Cu2Se2TeTi (Imm2), under biaxial strain of +3% in the (001) plane
functional: HSE06
cell parameter a: 4.224 angstrom
b-axis lattice constant: 12.16 angstrom
c-axis lattice parameter: 5.652 angstrom
volumetric mass density: 5.269 g/cm³
average nearest-neighbour interatomic distance: 2.443 angstrom
distance from copper to the closest atom in its first coordination shell: 2.454 angstrom

CH3N3O2S (P-1)
functional: HSE06+D3
cell parameter a: 5.680 angstrom
b-axis lattice constant: 5.938 angstrom
c-axis lattice parameter: 7.621 angstrom
volumetric mass density: 1.762 g/cm³
average nearest-neighbour interatomic distance: 1.210 angstrom
lab value: a = 5.624, b = 5.95, c = 7.633 Å (single crystal, 120 K, single-crystal X-ray diffraction, on the paper's own axes)

AsHSr (R3m), under biaxial strain of +1.5% in the (0001) plane
functional: HSE06
cell parameter a: 4.841 angstrom
c-axis lattice parameter: 10.10 angstrom
volumetric mass density: 3.975 g/cm³
average nearest-neighbour interatomic distance: 1.962 angstrom
distance from arsenic to the closest atom in its first coordination shell: 1.544 angstrom
longest As bond length in the first coordination shell: 1.544 angstrom

Ta8Hg (I4/mmm), +1.6% uniaxial strain along [110]
functional: r²SCAN
cell parameter a: 9.821 angstrom
c-axis lattice parameter: 3.435 angstrom
volumetric mass density: 16.53 g/cm³
average nearest-neighbour interatomic distance: 2.836 angstrom
distance from mercury to the closest atom in its first coordination shell: 2.909 angstrom
longest Hg bond length in the first coordination shell: 3.435 angstrom

Ge4Lu3Sc (Cm), under biaxial strain of +1% in the (010) plane
functional: r²SCAN
cell parameter a: 8.321 angstrom
b-axis lattice constant: 7.644 angstrom
c-axis lattice parameter: 5.629 angstrom
volumetric mass density: 8.588 g/cm³
average nearest-neighbour interatomic distance: 2.758 angstrom
distance from germanium to the closest atom in its first coordination shell: 2.648 angstrom

Ga3Nb4 (P6/mmm), ε_[1-100] = -0.5%, uniaxial
functional: r²SCAN
cell parameter a: 5.122 angstrom
c-axis lattice parameter: 5.023 angstrom
volumetric mass density: 8.421 g/cm³
average nearest-neighbour interatomic distance: 2.611 angstrom
distance from gallium to the closest atom in its first coordination shell: 2.561 angstrom
longest Ga bond length in the first coordination shell: 2.917 angstrom

La4O12Ti3 (R-3), under biaxial strain of +1.6% in the (0001) plane
functional: r²SCAN
cell parameter a: 5.654 angstrom
c-axis lattice parameter: 25.88 angstrom
volumetric mass density: 6.195 g/cm³
average nearest-neighbour interatomic distance: 2.036 angstrom
distance from titanium to the closest atom in its first coordination shell: 1.879 angstrom
longest Ti bond length in the first coordination shell: 2.123 angstrom
lab value: unstrained La4O12Ti3 (12R, R-3): a = 5.551, c = 26.178 Å

Al7As3Bi2P2 (R3m)
functional: r²SCAN
cell parameter a: 4.096 angstrom
c-axis lattice parameter: 70.73 angstrom
volumetric mass density: 4.332 g/cm³
average nearest-neighbour interatomic distance: 2.471 angstrom
distance from phosphorus to the closest atom in its first coordination shell: 2.366 angstrom
longest P bond length in the first coordination shell: 2.464 angstrom

AsGaIn5Sb5 (P3m1), under biaxial strain of +0.75% in the (0001) plane
functional: r²SCAN
cell parameter a: 4.572 angstrom
c-axis lattice parameter: 22.16 angstrom
volumetric mass density: 5.495 g/cm³
average nearest-neighbour interatomic distance: 2.753 angstrom
distance from arsenic to the closest atom in its first coordination shell: 2.649 angstrom
longest As bond length in the first coordination shell: 2.747 angstrom

cubic antiperovskite Ca3GeO (Pm-3m), under an applied pressure of 2 GPa
functional: HSE06
cell parameter a: 4.676 angstrom
volumetric mass density: 3.392 g/cm³
average nearest-neighbour interatomic distance: 2.532 angstrom
distance from oxygen to the closest atom in its first coordination shell: 2.338 angstrom
longest O bond length in the first coordination shell: 2.338 angstrom
change in cell volume: -2.956 %
lab value: Ca3GeO (Pm-3m) at ambient pressure: a = 4.728 Å (diffraction)

FeMnSe2 (P-4m2)
functional: r2SCAN+D3(BJ)
cell parameter a: 3.550 angstrom
c-axis lattice parameter: 5.856 angstrom
volumetric mass density: 6.045 g/cm³
average nearest-neighbour interatomic distance: 2.397 angstrom
distance from manganese to the closest atom in its first coordination shell: 2.397 angstrom
longest Mn bond length in the first coordination shell: 2.511 angstrom

SnTi3 (Pmmn), ε_[001] = +2%, uniaxial
functional: r²SCAN
cell parameter a: 4.732 angstrom
b-axis lattice constant: 5.684 angstrom
c-axis lattice parameter: 5.370 angstrom
volumetric mass density: 6.031 g/cm³
average nearest-neighbour interatomic distance: 2.830 angstrom
distance from tin to the closest atom in its first coordination shell: 2.843 angstrom
lab value: unstrained SnTi3 (P63/mmc): density 6 g/cm³

Ga5N3P2 (R3m), under biaxial strain of -1.5% in the (0001) plane
functional: r²SCAN
cell parameter a: 3.397 angstrom
c-axis lattice parameter: 43.04 angstrom
volumetric mass density: 5.241 g/cm³
average nearest-neighbour interatomic distance: 2.042 angstrom
distance from gallium to the closest atom in its first coordination shell: 1.947 angstrom
longest Ga bond length in the first coordination shell: 2.302 angstrom

LaNiRhSn2 (P4/nmm), -1.5% biaxial strain in the (001) plane
functional: r²SCAN
cell parameter a: 4.386 angstrom
c-axis lattice parameter: 10.71 angstrom
volumetric mass density: 8.668 g/cm³
average nearest-neighbour interatomic distance: 2.725 angstrom
distance from tin to the closest atom in its first coordination shell: 2.535 angstrom
longest Sn bond length in the first coordination shell: 2.626 angstrom

NaNbS2 (P-6m2), under biaxial strain of -1% in the (0001) plane
functional: HSE06
cell parameter a: 3.351 angstrom
c-axis lattice parameter: 7.187 angstrom
volumetric mass density: 4.277 g/cm³
average nearest-neighbour interatomic distance: 2.565 angstrom
distance from sulfur to the closest atom in its first coordination shell: 2.483 angstrom
longest S bond length in the first coordination shell: 2.483 angstrom

Ga3InP2Sb2 (Cmm2), ε_[100] = -1.5%, uniaxial
functional: r²SCAN
cell parameter a: 8.184 angstrom
b-axis lattice constant: 8.366 angstrom
c-axis lattice parameter: 5.959 angstrom
volumetric mass density: 5.124 g/cm³
average nearest-neighbour interatomic distance: 2.492 angstrom
distance from antimony to the closest atom in its first coordination shell: 2.613 angstrom

Ge2NpRh2 (I4/mmm), ε_[001] = +1.5%, uniaxial
functional: PBEsol
cell parameter a: 4.030 angstrom
c-axis lattice parameter: 10.58 angstrom
volumetric mass density: 11.36 g/cm³
average nearest-neighbour interatomic distance: 2.575 angstrom
distance from rhodium to the closest atom in its first coordination shell: 2.438 angstrom
longest Rh bond length in the first coordination shell: 2.438 angstrom

NaFeBi2O6 (R3)
functional: HSE06
cell parameter a: 5.497 angstrom
c-axis lattice parameter: 15.43 angstrom
volumetric mass density: 7.314 g/cm³
average nearest-neighbour interatomic distance: 2.089 angstrom

CoHf2Zr (Cmc2_1)
functional: r²SCAN
cell parameter a: 3.196 angstrom
b-axis lattice constant: 10.73 angstrom
c-axis lattice parameter: 9.002 angstrom
volumetric mass density: 10.91 g/cm³
average nearest-neighbour interatomic distance: 2.562 angstrom
distance from zirconium to the closest atom in its first coordination shell: 2.555 angstrom

Pb5S2SeTe2 (I4mm)
functional: r²SCAN
cell parameter a: 4.420 angstrom
c-axis lattice parameter: 31.96 angstrom
volumetric mass density: 7.628 g/cm³
average nearest-neighbour interatomic distance: 2.937 angstrom
distance from selenium to the closest atom in its first coordination shell: 2.867 angstrom
longest Se bond length in the first coordination shell: 3.126 angstrom

Zr3Rh2Ga4 (P-6), at 16 GPa
functional: r²SCAN
cell parameter a: 6.752 angstrom
c-axis lattice parameter: 3.579 angstrom
volumetric mass density: 8.912 g/cm³
average nearest-neighbour interatomic distance: 2.577 angstrom
distance from zirconium to the closest atom in its first coordination shell: 2.701 angstrom
longest Zr bond length in the first coordination shell: 2.997 angstrom

LiO6Zr3 (Cm)
functional: r²SCAN
cell parameter a: 15.20 angstrom
b-axis lattice constant: 3.188 angstrom
c-axis lattice parameter: 5.190 angstrom
volumetric mass density: 4.974 g/cm³
average nearest-neighbour interatomic distance: 2.025 angstrom
conventional-cell β: 91.27 degrees

As4In8NSb3 (R3m)
functional: r²SCAN
cell parameter a: 4.346 angstrom
c-axis lattice parameter: 85.81 angstrom
volumetric mass density: 5.670 g/cm³
average nearest-neighbour interatomic distance: 2.600 angstrom

Cr3V5 (P4/mmm)
functional: r²SCAN
cell parameter a: 2.911 angstrom
c-axis lattice parameter: 11.73 angstrom
volumetric mass density: 6.860 g/cm³
average nearest-neighbour interatomic distance: 2.492 angstrom

C7H8Se (P2_1), under an applied pressure of 2 GPa
functional: r2SCAN+D3(BJ)
remark: doubtful: two programs disagree under rVV10
cell parameter a: 5.342 angstrom

HgMg4Se2Te3 (R3m)
functional: r²SCAN
cell parameter a: 4.445 angstrom
c-axis lattice parameter: 54.44 angstrom
volumetric mass density: 4.485 g/cm³
average nearest-neighbour interatomic distance: 2.697 angstrom
distance from mercury to the closest atom in its first coordination shell: 2.681 angstrom
longest Hg bond length in the first coordination shell: 2.797 angstrom

Ba2BiO6Ta (R-3), under an applied pressure of 4 GPa
functional: HSE06
cell parameter a: 6.032 angstrom
c-axis lattice parameter: 14.52 angstrom
volumetric mass density: 8.282 g/cm³
average nearest-neighbour interatomic distance: 2.154 angstrom
distance from oxygen to the closest atom in its first coordination shell: 1.982 angstrom
longest O bond length in the first coordination shell: 1.982 angstrom

CrPd12 (Im-3)
functional: PBEsol
remark: not the ground state
cell parameter a: 7.271 angstrom
volumetric mass density: 11.48 g/cm³
average nearest-neighbour interatomic distance: 2.602 angstrom

CdHg3S2Te3Zn (Pm), under biaxial strain of +0.5% in the (001) plane
functional: r²SCAN
cell parameter a: 7.662 angstrom
b-axis lattice constant: 4.407 angstrom
c-axis lattice parameter: 18.08 angstrom
volumetric mass density: 6.744 g/cm³
average nearest-neighbour interatomic distance: 2.618 angstrom
distance from sulfur to the closest atom in its first coordination shell: 2.323 angstrom

Pt3Se7TeZr (P3m1), ε_[11-20] = -3%, uniaxial
functional: r2SCAN+D3(BJ)
cell parameter a: 3.768 angstrom
c-axis lattice parameter: 22.61 angstrom
volumetric mass density: 8.268 g/cm³
average nearest-neighbour interatomic distance: 2.562 angstrom
distance from selenium to the closest atom in its first coordination shell: 2.504 angstrom
longest Se bond length in the first coordination shell: 2.699 angstrom

Ge8SiC7 (P3m1), at 2 GPa
functional: r2SCAN+rVV10
cell parameter a: 2.903 angstrom
c-axis lattice parameter: 28.98 angstrom
volumetric mass density: 5.442 g/cm³
average nearest-neighbour interatomic distance: 1.886 angstrom

AlGaHgNi3 (Pmmm), under biaxial strain of -1% in the (001) plane
functional: r²SCAN
cell parameter a: 2.906 angstrom
b-axis lattice constant: 5.695 angstrom
c-axis lattice parameter: 9.341 angstrom
volumetric mass density: 10.17 g/cm³
average nearest-neighbour interatomic distance: 2.497 angstrom
distance from gallium to the closest atom in its first coordination shell: 2.426 angstrom